With DFT (PBEsol), we obtain for MoNb2N3 (space group C2/m) a volume of 10 Å³/atom. Calculations on matlockite-type BaFCl (space group P4/nmm) (under 1 GPa pressure) with HSE06@PBE yield a calculated smallest direct gap of 6.838 eV. With rigid-ion Morse (force field), we obtain for Sr2ZrSnO6 (space group P4/mcc) a highest zone-centre vibration of the computed cell of 927.5 cm⁻¹ and an energy relative to the I4/m order of 1.501 meV/atom. Calculations on Sr2HfSnO6 (space group Fm-3m) (under 2 GPa pressure) with DFT (r2SCAN) yield a calculated band gap of 5.0 eV. Calculations on SrCaO2 (space group Pnma) with rigid-ion Morse (force field) yield a lowest optical phonon at the zone centre (negative if imaginary) of 36.41 cm⁻¹. With PBE+D3(BJ), we obtain for MoPI (space group P-6m2) (under 6 GPa pressure) a calculated band gap of 0.0 eV. Calculations on Sr3AgVO6 (space group R-3c) with PBE+U yield a net moment of 0.0 μB/atom. Calculations on CaAl2 (space group P6/mmm) (initial symmetry P-3m1) with DFT-LDA (remark: doubtful: it includes the strain energy of another functional's geometry) yield an energy relative to the P6/mmm structure of -2.68 meV/atom. With DFT (r2SCAN), we obtain for ordered Hf1.5Zr0.5CN (space group I4/mmm) (biaxially strained by -0.75% in the (001) plane) a strain normal to the (001) plane of 0.309 %. With DFT (PBEsol), we obtain for mercuric telluride (space group I-4m2) (remark: doubtful: the k-mesh, or the interpolation on it, may be too coarse) a lattice constant a of 5.886 Å, a lattice constant c of 3.079 Å and a mean distance to the nearest neighbour of 3.042 Å. Calculations on FeIn2TiO6 (space group P-6m2) with DFT-LDA yield a density of states within about 0.2 eV of the Fermi level of 0.473 states/eV per atom, a spin polarisation near the Fermi level of -64.12 % and a largest spin moment on one atom of 2.069 μB. With PET-OMAD-S (machine-learned potential), we obtain for InAl2As2Sb (space group Imm2) (+1.6% uniaxial strain along [010]) a volume of 27 Å³/atom. Calculations on rutile-type silicon dioxide with DFT (PBEsol) yield a volume of 8 Å³/atom. As measured, it has a volume of 7.75 Å³/atom (diffraction). With MACE-MPA-0 (machine-learned potential), we obtain for ordered Si0.75Ge0.25O2 (space group P4/mmm) a volume of 8 Å³/atom. With DFT (r2SCAN), we obtain for η2-AlCu (space group C2/m) a density of 5.496 g/cm³, a mean distance to the nearest neighbour of 2.449 Å, a lattice constant a of 11.97 Å, a lattice constant b of 4.059 Å, a lattice constant c of 6.846 Å and a β of the conventional cell of 124.7 °. In experiments on AlCu (C2/m), the density is 5.31 g/cm³ (η). With DFT (PBE), we obtain for B4 zinc(II) oxide (+3% equibiaxial strain in (11-20), other strain components zero) an energy relative to the unstrained cell of 18.29 meV/atom and a mean in-plane stress, positive in tension of 7.652 GPa.